compound; symmetry; system; method; remark; result; lab value
monoclinic CdMnTe₂ (cadmium manganese telluride); Cm; biaxially strained by -0.75% in the (001) plane; mBJ; doubtful: the run may have ended in a false, metastable or unconverged electronic or spin state; computed VBM–CBM gap 1.61 eV; unstrained CdMnTe2 (alloy, F-43m): band gap = 2.1 eV (293 K, optical absorption edge)
orthorhombic Ge1 Ni2 Si1; Pmm2; -; DFT-PBEsol; -; maximum distance from Ni to its first-shell neighbors 2.697 Å; -
B1 potassium fluoride; -; -; PBE+D3; -; volume 19.6 Å³ per atom; volume = 19.11 Å³/atom (diffraction)
hexagonal As4 Co3 Ni11 P3; P-6; -; DFT-PBE; -; formation energy per atom -0.32 eV per atom; -
hexagonal Li-Hg compound LiHg₃; P6₃/mmc; -; DFT-r2SCAN; -; computed VBM–CBM gap 0.00 eV; band gap = 0 eV (DO_19, a metal, no gap)
2H-silicon carbide; P6₃mc; uniaxial [0001] strain of -1.5%, laterally clamped; DFT-PBEsol; -; "directionally averaged hole effective mass (harmonic mean) 0.625 mₑ; E(ε) − E(0) 4.080 meV per atom; uniaxial stress (tension positive) -8.401 GPa"; unstrained SiC (phase not stated): hole mass = 1 m_e
BCT-zinc oxide; -; -; DFT-PBEsol; -; bulk elastic modulus 134 GPa; ZnO (zincite, P63mc): bulk modulus = 143.5 GPa (single crystal, 298 K, adiabatic)
germanium selenide (GeSe); -; 2D form; DFT-PBE; -; ionization potential (IP) 4.69 eV; -
tetragonal CoNiSi₄ (cobalt nickel silicide); P4/mmm; biaxially strained by -1% in the (001) plane; DFT-PBEsol; -; computed VBM–CBM gap 0.00 eV; -
rock-salt sodium hydride; -; -; DFT-PBE; -; CBM effective mass 0.48 mₑ; -
monoclinic HfZrTa₂O₈ (hafnium zirconium tantalum oxide); Pm; -; SevenNet-0 (machine-learned potential); -; bulk elastic modulus 117 GPa; -
trigonal As1 Ga2 P1; P3m1; -; PET-OMAD-S (machine-learned potential); -; volume 21.4 Å³ per atom; -